TiCo2PtAl2 (space group Amm2) by r2SCAN meta-GGA → V/N 13.1 Å^3/atom
Mg2TiO4 (space group Imma), at 12 GPa by HSE06 hybrid DFT → V/N 10.0 Å^3/atom
rhombohedral Y4HfZr3O14 (space group No. 166), under biaxial strain of +3% in the (0001) plane by PET-OMat-S (machine-learned potential) → V/N 13.8 Å^3/atom
cubic VFe3 (space group No. 223) by r2SCAN meta-GGA (remark: doubtful) → V/N 12.3 Å^3/atom
tetragonal Pb4Ga4GeS12 (space group No. 114), under biaxial strain of +3.6% in the (001) plane by PET-OMAD-S (machine-learned potential) → V/N 24.2 Å^3/atom [expt.: unstrained Pb4Ga4GeS12 (P-421c): volume = 23.43 Å³/atom (293 K, diffraction)]
tetragonal URuGa5 (space group No. 123) by r2SCAN meta-GGA → V/N 18.1 Å^3/atom
hexagonal Ta4Fe3 (space group No. 191) by MACE-MPA-0 (machine-learned potential) → V/N 15.0 Å^3/atom
monoclinic Pt2VTeSe5 (space group No. 8) by MACE-MPA-0 (machine-learned potential) → V/N 23.6 Å^3/atom